Calculated properties

We ran DFT (PBEsol) on NiPdPtFe3 [Amm2] and found that its net spin moment is 1.62 μB per atom.

When wurtzite-stannite MnCu2GeS4 is calculated with DFT-LDA, the net spin moment is 0.62 μB per atom.

We ran HSE06 hybrid DFT on SnMnSrBaO6 [P3m1] and found that its net spin moment is 0.30 μB per atom.

We ran LDA (VWN) on YNd [R-3m] (remark: not the ground state) and found that its net spin moment is 2.05 μB per atom.

When Ni2Co (0001) [P-3m1] (12.0 Å film) is calculated with DFT-LDA, the net spin moment is 0.96 μB per atom.

We ran BLYP on the (010) surface of PtNiCu2 [Cm] (4.0 Å film) and found that its net spin moment is 0.18 μB per atom.

When MnCdSSe (11-20) [R3m] (7.6 Å film) is calculated with DFT (PBEsol) (remark: not the ground state), the net spin moment is 1.24 μB per atom.

When the (11-20) surface of CrSe [P63/mmc] (3.7 Å film) is calculated with DFT (PBE) (remark: not the ground state), the net spin moment is 1.66 μB per atom.

When the (100) surface of YTiSi [P4/nmm] (8.1 Å film) is calculated with r2SCAN meta-GGA (remark: doubtful), the net spin moment is 0.36 μB per atom.

We ran DFT (PBE) on InGaCuO4 [R3m] and found that its net spin moment is 0.14 μB per atom.

We ran DFT-LDA on CoAgAl2 [P4/mmm] and found that its net spin moment is 0.13 μB per atom.

When InIrCo3Fe3 [Pmmm] is calculated with r2SCAN meta-GGA, the net spin moment is 1.86 μB per atom.

We ran DFT (PBEsol) on AlCuCo2 (001) [C2/c] (4.1 Å film) and found that its net spin moment is 0.64 μB per atom.

When NbMnAs2 (10-10) [P-3m1] (9.3 Å film) is calculated with DFT (PBE), the net spin moment is 0.86 μB per atom.

When a two-dimensional (2D) nanosheet of VOBr is calculated with HSEsol, the net spin moment is 0.67 μB per atom.

When MnP (001) [Pnma] (11.6 Å film) is calculated with DFT (PBEsol), the net spin moment is 0.77 μB per atom.

We ran DFT (PBE) on Bi2PbSnFe12 [P-6m2] and found that its net spin moment is 1.82 μB per atom.

When NiPt2 (0001) [P-3m1] (6.5 Å film) is calculated with DFT (PBEsol), the net spin moment is 0.54 μB per atom.

When CoRh (10-10) [R-3m] (4.6 Å film) is calculated with DFT (PBE), the net spin moment is 1.40 μB per atom.

When CrHf2N3 (10-10) [P-3m1] (5.5 Å film) is calculated with RPBE, the net spin moment is 0.16 μB per atom.

When PtNi (11-20) [R-3m] (6.7 Å film) is calculated with DFT (PBEsol), the net spin moment is 0.53 μB per atom.

We ran revPBE on Cr2Te3 [R-3] and found that its net spin moment is 1.21 μB per atom. When CrTe1.5 (alloy, P-31c) is measured, the saturation moment per atom is 0.72 μB (5 K, magnetisation isotherm).

We ran DFT-LDA on the (110) surface of CoPtAl2 [P4/mmm] (8.5 Å film) and found that its net spin moment is 0.00 μB per atom.

When a two-dimensional (2D) nanosheet of CrBr2 [C2/m] (1 layer) is calculated with DFT-LDA (remark: not the ground state), the net spin moment is 1.33 μB per atom.

We ran DFT (PBE) on CoFeMn2V2Ti2 [P4mm] and found that its net spin moment is 0.09 μB per atom.

We ran DFT (PBE) on Nb2CrCN2 (001) [Immm] (18.4 Å film) and found that its net spin moment is 0.39 μB per atom.

We ran r2SCAN meta-GGA on Cu2CeGe2 [I4/mmm] and found that its net spin moment is 0.13 μB per atom.

When PtCo2Ir (100) [I-4m2] (5.5 Å film) is calculated with DFT (PBE), the net spin moment is 1.11 μB per atom.

We ran DFT-LDA on a two-dimensional (2D) nanosheet of ZnMnPCl [R3m] (2 layers) (remark: not the ground state; doubtful: the k-mesh, or the interpolation on it, may be too coarse) and found that its net spin moment is 1.23 μB per atom.

We ran DFT (PBE) on NiFe (11-20) [P-6m2] (7.6 Å film) and found that its net spin moment is 1.70 μB per atom.

We ran WC on a (001)-oriented film of Cu4Ni (about 11 Å thick ({311} on the underlying cubic axes), with Fe for the outermost Cu) and found that its net spin moment is 0.69 μB per atom.

We ran DFT (PBEsol) on Fe2CoNi [Pmmm] and found that its net spin moment is 1.76 μB per atom.